First-principles data

Within DFT (PBEsol), β-Li3TaO4 (space group C2/c) (+2% uniaxial strain along [001], other dimensions held) is found to have a theoretical energy band gap of 4.5 eV. Experimentally, unstrained Li3TaO4 (C2/c) has a smallest direct gap of 4.85 eV (diffuse reflectance).
rock-salt SnTe (space group Fm-3m, No. 225) (+1% uniaxial strain along [111]) was studied in PET-OMat-S (machine-learned potential), where its ΔE vs. the undeformed cell equals 0.311 meV atom⁻¹ and its uniaxial stress (tension positive) equals 0.301 GPa.
InB3N2P2 (space group Pmm2) (-1.5% biaxial strain in the (010) plane) was studied in rev-vdW-DF2, where its optical reflectivity at a wavelength of 589 nm equals 35.84 %, its index of refraction at 589 nm equals 3.190, its extinction coefficient at 589 nm equals 1.527, its index of refraction at 193 nm equals 2.605 and its extinction coefficient at 193 nm equals 0.743.
HfPtSe6Zr (space group Cm, No. 8) was studied in rVV10, where its Hill shear modulus equals 20.07 GPa, its polycrystalline Young's modulus (Hill) equals 50.93 GPa and its VRH Poisson's ratio equals 0.269.
Within PBEsol+DMFT, GaMn2Ta (space group P4/mmm, No. 123) (+2.4% biaxial strain in the (001) plane) is found to have a maximum PM-phase persistent d-shell moment of 0.992 μB, a highest instantaneous on-site magnetic moment of the d electrons of 2.113 μB and a mass enhancement factor of 2.275.
Within HSE06+D3(BJ), C16H20S2 (space group P-1, No. 2) is found to have an average volume per atom of 9 Å³ per atom.
AsAuC2Ta4 (space group P-6m2, No. 187) (+1.6% biaxial strain in the (0001) plane, other dimensions held) was studied in optB86b-vdW, where its near-Fermi-level density of states (DOS, window half-width ≈ 0.2 eV) equals 0.338 states/eV per atom.
Within DFT (PBEsol), Au5Mn3 (space group P4/mmm, No. 123) is found to have a ΔHf of 0.0 eV atom⁻¹.
Within rev-vdW-DF2, S2Se2SnTi (space group P-3m1, No. 164) is found to have a ΔHf of -0.8 eV atom⁻¹.
Within DFT (PBEsol), O6ScTi2V (space group R3, No. 146) (R3 order with 62% unlike pairs) (remark: doubtful) is found to have an energy difference ΔE with respect to the R3 arrangement having 100% dissimilar-atom pairs of -2.236 meV atom⁻¹.
ordered Sr0.25Ca0.75Au (space group P3m1, No. 156) was studied in r2SCAN meta-GGA, where its near-Fermi-level density of states (DOS, window half-width ≈ 0.2 eV) equals 0.435 states/eV per atom, its Hill shear modulus equals 6.80 GPa, its polycrystalline Young's modulus (Hill) equals 19.03 GPa, its elastic constant C11 equals 61.95 GPa, its elastic constant C12 equals 49.33 GPa and its elastic constant C13 equals 18.74 GPa.
Within r2SCAN meta-GGA, FeMoTa6W4 (space group Imm2, No. 44) is found to have a crystallographic density Dx of 16.70 g/cm³, a mean nearest-neighbour distance of 2.749 Å, an a of 4.524 Å, a b of 6.401 Å, a lattice constant c of 13.55 Å and an avg. NN distance at the Fe site (8 neighbors) of 2.749 Å.
Within DFT (PBEsol), Ga5N3Sb2 (space group R3m, No. 160) is found to have an average volume per atom of 16 Å³ per atom.
Within DFT-LDA, Au5Mg3PdZn3 (space group Imm2, No. 44) (+0.5% uniaxial strain along [100]) is found to have a theoretical energy band gap of 0.0 eV.
Within RPA@r²SCAN, BaF6RbRh (space group F-43m, No. 216) is found to have a ΔHf of -2.8 eV atom⁻¹.
Within DFT (PBEsol), Ca3N2 (space group P63/mmc, No. 194) is found to have an average volume per atom of 19 Å³ per atom.
Within DFT (PBEsol), In7N2P5 (space group I-4m2) is found to have a ΔHf of 0.0 eV atom⁻¹.
Within mTASK, B2S2O9 (space group C2) (+1.5% biaxial strain in the (001) plane, other dimensions held) is found to have a conduction-band effective mass of 0.97 m0.
Within DFT (PBEsol), O3ScY (space group Pnma, No. 62) (-2% uniaxial strain along [001]) is found to have an average volume per atom of 12 Å³ per atom.
Within r2SCAN meta-GGA, Na2S3Si (space group Cmc21, No. 36) is found to have a conduction-band effective mass of 0.77 m0.
Within r2SCAN meta-GGA, BaGeIrO6 (space group P312, No. 149) (+1% biaxial strain in the (0001) plane) is found to have an electron spin polarization in an energy window around EF of 78.12 %, a largest local spin magnetic moment μ_spin of 1.529 μB, a ΔE vs. the undeformed cell of 2.174 meV atom⁻¹ and an average of the two in-plane principal stresses (tension taken as positive) of 2.561 GPa.
F6Na3Sb (space group R3, No. 146) was studied in r2SCAN meta-GGA, where its theoretical Eg (direct) equals 4.772 eV.
Ba5Bi2OTe (space group P4/mmm, No. 123) was studied in HSE06 hybrid DFT, where its ΔHf equals -1.7 eV atom⁻¹.
Ba2IrO6 (space group Fm-3m, No. 225) was studied in WC, where its near-Fermi-level density of states (DOS, window half-width ≈ 0.2 eV) equals 0.612 states/eV per atom.
Within DFT-LDA, AlCoRh (space group P3m1, No. 156) is found to have a near-Fermi-level density of states (DOS, window half-width ≈ 0.2 eV) of 1.002 states/eV per atom, an electron spin polarization in an energy window around EF of -15.28 % and a largest local spin magnetic moment μ_spin of 1.736 μB.
Within DFT (PBEsol), ordered Sn0.25Si0.75O2 (space group C2, No. 5) (+4.5% biaxial strain in the (001) plane, other dimensions held) (remark: without LO-TO splitting) is found to have a top zone-centre optical mode of 1168 cm^-1.
Within optB88-vdW, RhRu (space group P-3m1, No. 164) (+3% uniaxial strain along [11-20]) is found to have a near-Fermi-level density of states (DOS, window half-width ≈ 0.2 eV) of 1.213 states/eV per atom.
matlockite-type BaBrF (space group P4/nmm, No. 129) was studied in TPSS, where its conduction-band effective mass equals 0.51 m0.
Within DFT (PBEsol), ordered Ta0.125Nb0.875 (space group I4/mmm, No. 139) (remark: without LO-TO splitting) is found to have a top zone-centre optical mode of 219 cm^-1.
kiddcreekite Cu6S8SnW was studied in r2SCAN meta-GGA, where its a equals 10.81 Å, its crystallographic density Dx equals 4.949 g/cm³ and its mean nearest-neighbour distance equals 2.293 Å. Experiment gives it a = 10.856 Å (kiddcreekite, X-ray diffraction) and a density of 4.88 g/cm³ (kiddcreekite, calculated from X-ray cell).
Within DFT-LDA, MoS4Ta (space group P-6m2, No. 187) (-0.5% uniaxial strain along [0001]) is found to have a theoretical energy band gap of 0.0 eV.
Within r2SCAN meta-GGA, NbPt (space group Pmma, No. 51) (+2.4% shear strain between [010] and [001]) is found to have a mean nearest-neighbour distance of 2.783 Å, a shortest Pt nearest-neighbour distance of 2.783 Å and a longest Pt–neighbour distance in the first coordination sphere of 2.941 Å.